Calculated properties

formula, space group, case, experiment, method, remark, result
Tl₂LiMnH₆, P-3m1, at 4 GPa, -, HSE, -, highest spin moment of any atom 1.694 μB
BaSrZrMnO₆, F-43m, uud spin arrangement, -, GGA-PBEsol, -, highest spin moment of any atom 2.327 μB; energy relative to the ferromagnetically initialized state -34.94 meV per Mn atom
alpha-BiFeO₃, -, -, "ordered moment 4.11 μB (rhombohedrally distorted perovskite, single crystal, for Fe)", TM, -, highest spin moment of any atom 3.777 μB
Cu₃Nb₂S₈, P-3m1, cell parameters taken from Pd₃Nb₂S₈, -, HSE06+D3(BJ), -, highest spin moment of any atom 0.385 μB
SrMg₂NiF₈, P2/m, uud spin arrangement, -, r²SCAN, -, highest spin moment of any atom 1.731 μB; magnetic energy difference E − E(FM start) -0.320 meV per Ni atom
Ca2NiN2, I4/mmm, +3.6% shear strain between [001] and [110], -, r²SCAN, -, highest spin moment of any atom 1.073 μB; total energy per atom referenced to zero strain 2.283 meV per atom; shear stress component 1.322 GPa
K2MnGeF6, R-3, -, -, DD-RSH-CAM, -, highest spin moment of any atom 4.717 μB
CoRhCl6, R-3, at 3 GPa, -, GGA-PBEsol, -, highest spin moment of any atom 0.000 μB
Na₃CrH₆, C2/m, "(001) plane strained biaxially by -1.5%, remaining dimensions unchanged", -, r²SCAN, -, highest spin moment of any atom 2.973 μB; median photon energy hν for optical transitions 6.835 eV; total energy per atom referenced to zero strain 1.450 meV per atom; mean in-plane stress (negative in compression) -1.321 GPa
WNi₇, Fm-3m, +2.4% axial strain along [111] at fixed cross-section, -, r²SCAN, doubtful, highest spin moment of any atom 0.891 μB
Mg₂MnCl₆, C2/m, "AFM, alternating (001) planes", -, rMS-RPBEl, -, highest spin moment of any atom 4.525 μB
CaMn2O5, Pmmn, "+3% uniaxial strain along [001], other dimensions held", -, AM05, -, highest spin moment of any atom 2.431 μB
CuSiF₆, P-1, cell parameters taken from CuGeF₆, -, PBE0-1/3, -, highest spin moment of any atom 0.895 μB
MnPt₂Se₆, C2/m, magnetic ordering: ferromagnetic, -, HSE, -, highest spin moment of any atom 3.766 μB
LaMnSb₂, P4/nmm, -, -, HSE, -, highest spin moment of any atom 4.268 μB
KAgMnCl6, P312, -, -, SCAN+rVV10, -, highest spin moment of any atom 2.994 μB
BaFeSbO6, P312, spins ferromagnetic, -, r²SCAN, -, highest spin moment of any atom 2.547 μB
MnPdPtO6, P-31c, spins ferromagnetic, -, LDA+U, -, highest spin moment of any atom 3.058 μB
C₄H₈CuN₂O₄, P2₁/c, -, -, r²SCAN+rVV10, -, highest spin moment of any atom 0.635 μB
Mn₃WO₆, R-3, -, "Mn3WO6 (Ni3TeO6-type, R3): ordered moment 4.4 μB (for Mn, 5 K, neutron powder diffraction)", HSE, not the ground state, highest spin moment of any atom 4.562 μB
DyCuOSe, P4/nmm, (100) plane strained biaxially by -1.5%, -, HSE, -, highest spin moment of any atom 4.917 μB
Li₂MoF₆, P312, "(0001) plane strained biaxially by -1.5%, remaining dimensions unchanged", -, HLE17, -, highest spin moment of any atom 1.775 μB
BaFeCoO₆, P312, at 1.5 GPa, -, r²SCAN-L, -, highest spin moment of any atom 2.055 μB
Cr₂GaN, R3m, "AFM, alternating (11-20) planes", "Cr2GaN (P63/mmc): ordered moment 1.56 μB (for Cr, 6 K, neutron powder diffraction)", HSE, -, highest spin moment of any atom 2.660 μB
CaCoS2O8, C2/m, -1% uniaxial strain along [100], -, r²SCAN, -, "highest spin moment of any atom 2.728 μB; total energy per atom referenced to zero strain 0.461 meV per atom; uniaxial stress (+ tensile, − compressive) -0.753 GPa"
TaMnIr₆, P4/mmm, parallel (FM) spin order, -, r²SCAN, -, highest spin moment of any atom 3.656 μB
SrMnCl₄, P2/m, -, -, GGA-PBEsol, -, highest spin moment of any atom 4.345 μB
K2NiF4-type Sr₂FeO₄, -, ↑↓↑↓ spin order, "Sr2FeO4 (I4/mmm): ordered moment 3.5 μB (for Fe, the largest in a cycloid that falls to 1.9 μB, at 1.8 K, by neutron diffraction, on a powder)", GGA-PBEsol, -, highest spin moment of any atom 2.639 μB
LiCrSe₂, P-3m1, -, -, GGA-PBEsol, -, "highest spin moment of any atom 2.931 μB; magnetocrystalline anisotropy energy (positive for an easy axis) 0.009 meV per atom; volumetric magnetocrystalline anisotropy Kmc (positive for easy axis, negative for easy plane) 0.083 MJ/m³; M_orb for the most magnetic atomic species 0.006 μB"
SiMnSe₄, C2/m, (100) plane strained biaxially by -0.5%, -, HSE12s, -, highest spin moment of any atom 3.991 μB
Ba₂MnO₃, P-3m1, at 16 GPa, -, SCAN, -, highest spin moment of any atom 4.490 μB
perovskite TlMnF₃, -, +2% axial strain in the [001] direction, "unstrained TlMnF3 (Pm-3m): ordered moment 4.9 μB (for Mn, neutron powder diffraction)", mBJ, -, highest spin moment of any atom 4.603 μB